DFT results

r2SCAN gives rubidium yttrium germanide (RbY₄Ge₅) [Cmcm, No. 63] a formation energy of -0.8 eV/atom. r2SCAN predicts that the (110) face of lithium gadolinium iodide (Li₃GdI₆) [C2/m, No. 12] has a surface energy of 0.1 J/m². r2SCAN predicts that Be2Al6O11 [C2/c] has a ρ of 3.64 g/cm3 and an E_coh of 6.35 eV/atom. LDA predicts that tungsten silicide (W₅Si₃) [P4/nmm, No. 129] has a bulk modulus B of 282 GPa. r2SCAN gives chromium manganese boride (CrMnB₃) [Cmcm, No. 63] a formation energy of -0.1 eV/atom. r2SCAN+rVV10 gives Lu2CdSe4 [Fd-3m] a V/N of 27 Å³/atom. r2SCAN predicts that barium actinium sulfide (BaAcS₂) [R3̄m, No. 166] has a ρ of 5.85 g/cm3, an energy above the convex hull of competing phases of 0 meV/atom, an E_coh of 5.23 eV/atom and a Fermi-level density of states of 0.37 per eV per atom. r2SCAN gives strontium palladium silicide (SrPd₂Si₂) [I4/mmm, No. 139] a bulk modulus B of 100 GPa. r2SCAN gives the (101̄2) face of yttrium cobalt boride (YCo₄B) [P6/mmm, No. 191] an E_vac − E_F of 4.2 eV. r2SCAN predicts that the MgHf(BO₃)₂(011̄2) surface [R3̄, No. 148] has a surface energy of 0.9 J/m². HSE06 gives KLa2SbTe2 [P-3m1] a calculated band-gap energy of 1.0 eV. HSE06, on the structure from r2SCAN+U gives manganese scandium aluminum oxide (Mn₂Sc₃AlO₈) [P4₃32, No. 212] a high-frequency dielectric constant ε_∞ of 3.72. r2SCAN predicts that intermetallic Mn₅Al₈ [C2/m, No. 12] has a magnetic moment of 0.0 Bohr magnetons per atom. HSE06 gives lithium technetium oxide (Li₄₇TcO₂₄) [Pm, No. 6] a calculated band-gap energy of 2.6 eV. r2SCAN+rVV10 gives the MoTeSe(101̄3) surface [P6₃mc, No. 186] (remark: may be polar) a surface energy of 1.0 J/m². HSE06 gives Dion–Jacobson CsLaTa₂O₇ a calculated band-gap energy of 3.8 eV. r2SCAN predicts that HfTi₂Sn₃B₂O₉N₂ [P3, No. 143] has a ρ of 4.50 g/cm3, an energy above the convex hull of competing phases of 58 meV/atom and an E_coh of 6.17 eV/atom. DD-RSH-CAM with spin-orbit coupling gives R-Nb₂O₅ a calculated band-gap energy of 4.7 eV. When Nb2O5 (amorphous) is measured, the band gap is 3.4 eV. r2SCAN+rVV10 predicts that Rb3Zr2I7 [P-1] has a calculated band-gap energy of 0.6 eV. HSE06 predicts that Ba2InSbTe2 [Pnma] has a V/N of 38 Å³/atom. r2SCAN gives Na₂V₂As₂O [I4/mmm, No. 139] (face: (0 0 1)) a weighted surface energy of the Wulff shape of 0.51 J/m², a percentage of total facet area from the dominant form in the equilibrium morphology of 60 %, a flatness of the equilibrium crystal habit of 2.98, an elongation of the equilibrium crystal shape of 1, a sphericity of the Wulff shape of 0.76 and a ΔE_f (5 nm particle) of -1.059 eV/atom. r2SCAN+rVV10 gives Li2H3IO6 [P21/m] a shear modulus G of 27 GPa and a Young modulus of 69 GPa. r2SCAN gives a V_{Lu}⁰ center in lithium lutetium oxide (Li₁₀Lu₁₀O₁₉) [P2₁/m, No. 11] a change in total cell magnetization due to one vacancy of 1 μ_B. r2SCAN predicts that intermetallic CoPd₂Pt₂ [R3̄m, No. 166] has a shear modulus G of 84 GPa and a Young modulus of 223 GPa. r2SCAN gives TlCrTeO6 [P-31c] a bulk modulus B of 150 GPa. r2SCAN gives the intermetallic Co₂Rh(001) surface [Cmcm, No. 63] a surface energy of 2.0 J/m². DD-RSH-CAM with spin-orbit coupling predicts that gallium aluminum nitride (Ga₂AlN₃) [Imm2, No. 44] has a calculated band-gap energy of 4.3 eV. In the lab, Ga2AlN3 (alloy, P63mc) shows a band gap of 4.09 eV (film, photoluminescence peak). r2SCAN+rVV10 gives TlCu2Te2 [I4/mmm] a V/N of 24 Å³/atom. r2SCAN+rVV10 predicts that Mg₃₂OTe₃₁ [P4̄3m, No. 215] has a bulk modulus B of 40 GPa. r2SCAN+rVV10 predicts that KAg₃Ge₄Si₃S₁₂ [P4̄3n, No. 218] has a ρ of 3.66 g/cm3, an energy above the convex hull of competing phases of -4 meV/atom and an E_coh of 3.97 eV/atom. r2SCAN predicts that strontium calcium chromium oxide (Sr₈Ca₇CrO₁₆) [P1̄, No. 2] has a calculated band-gap energy of 2.0 eV. an optimally tuned hybrid with spin-orbit coupling predicts that lithium copper scandium selenide (LiCuSc₂Se₄) [Pm, No. 6] has a calculated band-gap energy of 2.1 eV.